Calculated properties

r²SCAN gives EuAg4Sb2 (R-3m) an atomic volume of 23 Å³/atom. In experiments on EuAg4Sb2 (R-3m), the volume is 22.72 Å³/atom (295 K, diffraction).

r²SCAN gives the Co-Rh compound Co₅Rh (Amm2) an atomic volume of 11 Å³/atom.